First-principles data

ordered In0.25Al0.75Bi [P3m1] / SevenNet-l3i5 (machine-learned potential) / elastic stiffness c44 8.28 GPa / isotropic Poisson ratio (VRH) 0.381 / isotropic aggregate V_P 2.812 km/s / polycrystalline transverse sound velocity 1.234 km/s / Debye temperature derived from elastic moduli 126.6 K
AuPd4 [Immm], +0.5% (010) biaxial strain / GGA-PBEsol / mean atomic volume 15.1 A^3/atom
Cu3Al2Ge [R-3m] / r²SCAN / formation energy from the elements 0.04 eV atom⁻¹
PNO2F6 [C2/m] / r2SCAN+rVV10 / mean atomic volume 11.4 A^3/atom
Pt3Cu [P4/mmm] / r²SCAN / D_calc 18.73 g cm⁻³ / average nearest-neighbor distance 2.668 Å / a-axis length 2.747 Å / cell length c 7.622 Å / mean distance d_avg of the 12 nearest atoms from the Cu site 2.677 Å
ordered AgI0.25Cl0.25Br0.5 [I-4] / DFT-LDA (remark: without LO-TO splitting) / highest optical phonon frequency at Γ 209 cm⁻¹
Ca2Mg2SnGe [Imma] / r2SCAN+SOC / enthalpy of mixing ΔH_mix from the P4/nmm end members CaMgSn and CaMgGe 14.52 meV per atom
SnFeRuZr [F-43m], +2.4% uniaxial deformation along [110] / HSEsol / computed min. direct gap 1.038 eV / E(ε) − E(0) 8.810 meV per atom / axial stress under uniaxial loading (tensile positive) 7.594 GPa
Cr2HfN [P4/nmm], using the HfV2N cell parameters / OFR2 / density of electronic states g(E) within roughly 0.2 eV on either side of the Fermi level 0.634 states/eV per atom
LiZrPtIn [F-43m], -1% biaxial strain in the (001) plane / DD-PBE0 / computed bandgap energy 1.32 eV
SnNi [P6_3/mmc] / HSE / mean atomic volume 16.9 A^3/atom; vs experiment: volume 18.18 Å³/atom (diffraction)
CdBr3 [C2] / WC / computed bandgap energy 2.22 eV
TlSeS [P21/c] / HSE / computed bandgap energy 1.31 eV
PbSi5C6 [Pmm2] / r²SCAN / formation energy from the elements 0.02 eV atom⁻¹
Be2Zn3Se4Te [R3m] / vdW-DF-cx / average electron effective mass 0.14 m₀
AsSb3Se3Te3 [Pm] / PBE0 / computed min. direct gap 0.999 eV
ordered SrS0.2Se0.8 [I4/mmm] / r²SCAN / formation energy from the elements -2.40 eV atom⁻¹
Cr2MnMo3V6 [Cmmm], +1.2% uniaxial deformation along [010] / PET-OMat-S (machine-learned potential) / min. optical phonon freq. at Γ (imag. as negative) 141.5 cm⁻¹
Cd4BeSe3Te2 [Imm2], under 2 GPa / HSE / computed bandgap energy 1.46 eV
LiHfPtGa [F-43m] / DFT-LDA / directionally averaged hole effective mass (harmonic mean) 0.652 m₀
HfGe [Fm-3m] / MGGAC / density of electronic states g(E) within roughly 0.4 eV on either side of the Fermi level 0.212 states/eV per atom
SrCuO2 [Cmmm] / HSE / density of electronic states g(E) within roughly 0.4 eV on either side of the Fermi level 0.146 states/eV per atom
Zn4AgHf [P4/mmm] / HSE / computed bandgap energy 0.00 eV
Ta2BaO6 [C2/m] / r²SCAN / formation energy from the elements -3.22 eV atom⁻¹
Ga4Sc3Si2 [P-62m] / GGA-PBEsol / density of electronic states g(E) within roughly 0.2 eV on either side of the Fermi level 0.410 states/eV per atom / Voigt–Reuss–Hill shear modulus 53.73 GPa / E_VRH 135.4 GPa / elastic stiffness c11 167.0 GPa / elastic stiffness c12 66.31 GPa / elastic stiffness c13 58.14 GPa
Au6As2O6SeS [R3] / rMS-RPBEl / mean atomic volume 20.7 A^3/atom
NaAg4I5 [I4/mmm] / r²SCAN (remark: doubtful: two programs disagree under PBEsol) / birefringence (n_e − n_o) -0.020
ordered Ga0.875Al0.125Se [P3m1] / HSE06+D3(BJ) / computed min. direct gap 1.938 eV / directionally averaged hole effective mass (harmonic mean) 0.318 m₀
LiTlS [P3m1] / HSE / computed bandgap energy 1.96 eV
BiTlAlAsTe4 [P2/m] / GGA-PBEsol / density of electronic states g(E) within roughly 0.4 eV on either side of the Fermi level 0.307 states/eV per atom / Voigt–Reuss–Hill shear modulus 25.48 GPa / E_VRH 63.61 GPa / highest Γ-point phonon frequency of the simulation cell 152.8 cm⁻¹ / isotropic Poisson ratio (VRH) 0.248 / isotropic aggregate V_P 3.236 km/s
Al3CuTi2 [R-3m], +2.25% (11-20) biaxial strain / DFT-LDA / magnetic moment 0.00 μB/atom
TaW3N4 [Pm] / HSE / computed bandgap energy 0.00 eV